Calculated properties

Bi3GaO6 in R3 by DFT (PBE) => energy of formation -1.3 eV/atom
PdNiB in Pmn21 by DFT (PBE) => energy of formation -0.2 eV/atom
TaNbAl6 (010) in C2/m, 9.6 Å film by rev-vdW-DF2 => density of states within about 0.2 eV of the Fermi level 0.447 states/eV per atom
Sr2ScVO6 in I4/m by DFT (PBEsol) => volume 12 Å³/atom
SiGe5N8 in Pm, Bi incorporated on the Ge sublattice (site 5 of 5), 1 in 10 by r2SCAN meta-GGA (remark: doubtful: the moment doesn't fit the electron count, so bands are partly filled on this k-mesh) => net spin moment of the cell 0.551 μB, largest spin moment on one atom 0.102 μB
TiVO4 in Cmmm, neutral vacant Ti site, 24-atom cell, from the pure elements by DFT (PBE) (remark: doubtful: it includes the strain energy of another functional's geometry) => defect formation energy 7.6 eV
TlAg2I3 in Cmcm by DFT (PBEsol) => lattice constant a 10.52 Å, lattice constant b 14.15 Å, lattice constant c 5.619 Å
PbTe in P63/mmc by r2SCAN meta-GGA => volume 35 Å³/atom; vs lab value: PbTe (Fm-3m): volume 33.73 Å³/atom (diffraction)
K2TaNbO6 in Fm-3m, neutral K vacancy, 30-atom cell, from the pure elements by MACE-MPA-0 (machine-learned potential) => defect formation energy 3.6 eV
MgHgO2 (11-20) in P3m1, 6.7 Å film by DFT (PBE) => ionization energy 5.7 eV
VN in P63/mmc by r2SCAN meta-GGA => density of states within about 0.4 eV of the Fermi level 0.416 states/eV per atom
Ge5HfN8 in Pm, S substituting for N (site 1 of 8), 1 in 16 by DFT (PBE) => substitution energy 1.8 eV
LiRh2As in Fm-3m by r2SCAN meta-GGA => volume 13 Å³/atom
Ni2AsBi in P-6m2 by DFT (PBEsol) (remark: without LO-TO splitting) => top optical phonon 264 cm-1
zinc blende SiGe in F-43m by PW91 => shear modulus (Hill average) 55.78 GPa, Young's modulus (Hill average) 134.1 GPa, energy of mixing from Si and Ge in the Fd-3m structure 32.72 meV/atom, Poisson's ratio (Hill average) 0.202, longitudinal speed of sound in a polycrystal 6.274 km/s, transverse speed of sound in a polycrystal 3.835 km/s
ZrGeSi2N4O2 in P1 by HSE06@PBE => calculated band gap 4.8 eV